Simulation summary

A film with its surfaces parallel to the (10-10) planes of La (about 10 Å thick, with Y for the outermost La) was studied in GGA-PBEsol, where its avg. NN distance rNN equals 3.463 Å, its thickness between the outermost atoms equals 6.786 Å and its nearest-neighbour separation between a substitutional atom and the host film equals 3.523 Å.
Within r²SCAN, monoclinic Hg3ZnSeSTe2 (Cm) is found to have an atomic volume of 30 Å3/atom.
Neutral Al on the Sb site (next to 4 Ga) in trigonal Ga2AlSb3 (P3m1) (24-atom cell, from the pure elements) was studied in GGA-PBEsol (remark: doubtful), where its E_form equals 1.4 eV.
Within LDA, trigonal PbSi5(11-20) surface (P3m1) (6.0 Å film) is found to have a theoretical E_gap of 0.0 eV.
Within GGA-PBE, KNa3Se2 (C2/m) is found to have an atomic volume of 30 Å3/atom.
Within GGA-PBEsol, a film with its surfaces parallel to the (11-20) planes of MgZnSe2 (about 8 Å thick, with Te for the outermost Se) is found to have an avg. NN distance rNN of 2.462 Å, a thickness between the outermost atoms of 7.283 Å and a nearest-neighbour separation between a substitutional atom and the host film of 2.552 Å.
Within r2SCAN+rVV10, rhombohedral RuCoAl2 (R-3m) is found to have a DOS within ~0.4 eV of EF of 0.554 states/eV per atom.
Within GGA-PBEsol, Pt substituting for Pd in PdAu (R-3m) (under +1% of biaxial strain in the (0001) plane ({111} on the underlying cubic axes), 1 in 16) (remark: doubtful) is found to have a DOS within ~0.4 eV of EF of 0.667 states/eV per atom.
Within PET-OMAD-S (machine-learned potential), Cd2HgS2Te (P3m1) is found to have a Voigt–Reuss–Hill shear modulus of 13.67 GPa, a VRH Young's modulus of 37.65 GPa, a single-crystal elastic constant C11 of 74.00 GPa, a single-crystal elastic constant C12 of 40.26 GPa, a single-crystal elastic constant C13 of 37.23 GPa and a single-crystal elastic constant C33 of 83.02 GPa.
Within PBE+D3, rhombohedral BiSbSe2Te (R3m) (remark: doubtful: it includes the strain energy of another functional's geometry) is found to have a formation energy from the elements of -0.2 eV/atom.
Within r²SCAN, an Al substitutional on Pb in A15 Nb3Pb (1 in 8) is found to have a DOS within ~0.4 eV of EF of 1.087 states/eV per atom.
Ag substituting for Zn (site 4 of 4) in MgZn2O3 (P3m1) (1 in 12) was studied in GGA-PBEsol (remark: doubtful), where its ΔE_sub equals 3.9 eV.
Experimentally, BN (hexagonal, P63/mmc) has a band gap of 6.0 eV. Within GGA-PBEsol, wurtzite BN is found to have a theoretical largest energy gap near the Fermi level of 4.950 eV and a theoretical HOMO-LUMO energy gap ΔEHL of 4.950 eV.
In the lab, GaAlO3 (alloy, R-3c) shows a band gap of 6.45 eV (film, XPS energy-loss onset). beta-GaAlO3 (C2/m) was studied in PBE+D3(BJ), where its theoretical E_gap equals 3.0 eV.
A film with its surfaces parallel to the (0001) planes of Tl (about 14 Å thick, with In for the outermost Tl) was studied in GGA-PBE, where its avg. NN distance rNN equals 3.426 Å, its thickness between the outermost atoms equals 10.88 Å and its nearest-neighbour separation between a substitutional atom and the host film equals 3.423 Å.
A freestanding sheet of monoclinic Sn2SSe3 (Pm) (2 layers) was studied in rev-vdW-DF2, where its cleavage energy Ecl equals 0.3 J/m².